Computed values

Q: What does MACE-MPA-0 (machine-learned potential) give for TaGaN₂ (space group No. 156) (remark: without LO-TO splitting)?
A: The highest optical phonon frequency at Γ is 601 cm^-1.

Q: What does DFT (PBEsol) give for Ta₃Ru₂Ti (space group No. 123) (remark: without LO-TO splitting)?
A: The highest optical phonon frequency at Γ is 281 cm^-1.

Task: estimate the DFT (LDA) result for Heusler YAu₂In (space group No. 225) (remark: without LO-TO splitting).
Answer: highest optical phonon frequency at Γ 158 cm^-1

Task: estimate the DFT (PBEsol) result for Li2AuSn (space group F-43m) (remark: without LO-TO splitting).
Answer: highest optical phonon frequency at Γ 345 cm^-1

Q: What does DFT (PBEsol) give for CaPb₃ (space group No. 221) (lattice parameters set to LaPb₃ values) (remark: without LO-TO splitting)?
A: The highest optical phonon frequency at Γ is 151 cm^-1.

Q: What does PET-OMAD-S (machine-learned potential) give for TaTiWC3 (space group I4mm) (remark: without LO-TO splitting)?
A: The highest optical phonon frequency at Γ is 716 cm^-1.

Task: estimate the DFT (PBEsol) result for GaBP₂ (space group No. 156) (remark: without LO-TO splitting).
Answer: highest optical phonon frequency at Γ 707 cm^-1

Task: estimate the DFT (PBEsol) result for AgNi₂Sn (space group No. 225) (remark: without LO-TO splitting).
Answer: highest optical phonon frequency at Γ 211 cm^-1

Task: estimate the DFT (PBE) result for rock-salt NaCl (space group Fm-3m) (remark: without LO-TO splitting).
Answer: highest optical phonon frequency at Γ 151 cm^-1
As measured, NaCl (Fm-3m) has a highest zone-centre phonon of 164 cm⁻¹ (film, far-infrared transmission).

Q: What does DFT (PBEsol) give for rock-salt RbF (space group Fm-3m) (remark: without LO-TO splitting)?
A: The highest optical phonon frequency at Γ is 147 cm^-1.
When it is measured, the highest zone-centre phonon is 156 cm⁻¹ (far-infrared reflection).

Task: estimate the DFT (PBEsol) result for AlBP₂ (space group No. 156) (remark: without LO-TO splitting).
Answer: highest optical phonon frequency at Γ 695 cm^-1

Q: What does DFT (PBEsol) give for cubic magnesium silicide (remark: without LO-TO splitting)?
A: The highest optical phonon frequency at Γ is 282 cm^-1.
Experiment gives it a highest zone-centre phonon of 267 cm⁻¹ (at 300 K).

Q: What does PET-OMAD-S (machine-learned potential) give for In₂AlSbAs₂ (space group No. 119) (remark: without LO-TO splitting)?
A: The highest optical phonon frequency at Γ is 325 cm^-1.

Task: estimate the PET-OMAD-S (machine-learned potential) result for rutile-type osmium dioxide ((001) plane strained biaxially by +1%) (remark: without LO-TO splitting).
Answer: highest optical phonon frequency at Γ 700 cm^-1
Experiment gives unstrained OsO2 (P42/mnm) a highest zone-centre phonon of 725 cm⁻¹ (single crystal, 295 K, Raman).

Task: estimate the DFT (PBEsol) result for ZrNi₂Si₂ (space group No. 139) (remark: without LO-TO splitting).
Answer: highest optical phonon frequency at Γ 500 cm^-1

Q: What does DFT (PBEsol) give for zinc-blende aluminum phosphide (space group No. 216) ((110) plane strained biaxially by +0.8%) (remark: without LO-TO splitting)?
A: The highest optical phonon frequency at Γ is 430 cm^-1.
As measured, unstrained AlP (zincblende, F-43m) has a zone-centre TO phonon of 54.5 meV.

Q: What does MACE-MPA-0 (machine-learned potential) give for TiAgCuW (space group No. 99) (remark: without LO-TO splitting)?
A: The highest optical phonon frequency at Γ is 188 cm^-1.

Task: estimate the DFT (PBEsol) result for TiWN (space group P3m1) (remark: without LO-TO splitting).
Answer: highest optical phonon frequency at Γ 612 cm^-1

Task: estimate the DFT (PBEsol) result for ordered Ta₀.₅Nb₀.₅N (space group No. 164) (remark: without LO-TO splitting).
Answer: highest optical phonon frequency at Γ 673 cm^-1

Task: estimate the DFT (PBEsol) result for dicobalt phosphide (Co₂P) (space group No. 225) (remark: without LO-TO splitting).
Answer: highest optical phonon frequency at Γ 421 cm^-1

Q: What does PET-OMAD-S (machine-learned potential) give for TiVC2 (space group P4/mmm) (remark: without LO-TO splitting)?
A: The highest optical phonon frequency at Γ is 679 cm^-1.

Task: estimate the PET-OMat-S (machine-learned potential) result for CaCAs2 (space group R-3m) (remark: without LO-TO splitting).
Answer: highest optical phonon frequency at Γ 1086 cm^-1

Q: What does DFT (PBEsol) give for stishovite (silica) (at 8 gigapascals) (remark: without LO-TO splitting)?
A: The highest optical phonon frequency at Γ is 960 cm^-1.
Experiment gives SiO2 (rutile (stishovite), P42/mnm) at ambient pressure a highest zone-centre phonon of 967 cm⁻¹ (Raman scattering).

Q: What does DFT (PBEsol) give for copper scandium oxide (CuScO₂) (space group No. 166) (remark: without LO-TO splitting)?
A: The highest optical phonon frequency at Γ is 481 cm^-1.